Computed values

At the HISS level, tetragonal Ni2AgMo (I4/mmm) shows a cell volume per atom of 13.0 Å³ per atom. At the r2SCAN+D3(BJ) level, tetragonal SnSc2ZnN4 (I-4) shows a cell volume per atom of 13.8 Å³ per atom. At the HSE level, orthorhombic barium metaantimonate (Pbam) shows a cell volume per atom of 13.6 Å³ per atom. In the lab, BaSb2O6 (P-31m) shows a volume of 15.59 Å³/atom (294 K, diffraction). At the DFT-LDA level, tetragonal In2PBi (I-42d) shows a cell volume per atom of 30.1 Å³ per atom. At the GGA-PBEsol level, monoclinic Cd3PbSe4 (Cm) shows a cell volume per atom of 28.3 Å³ per atom. According to PET-OMat-S (machine-learned potential), tetragonal SrBaTe2 (P4/mmm) has a cell volume per atom of 41.5 Å³ per atom. At the WC level, rhombohedral Au2Nb3Hf3 (R32) shows a cell volume per atom of 18.6 Å³ per atom. At the r²SCAN level, rhombohedral Al3GaAsSb3 (R3m) shows a cell volume per atom of 27.6 Å³ per atom.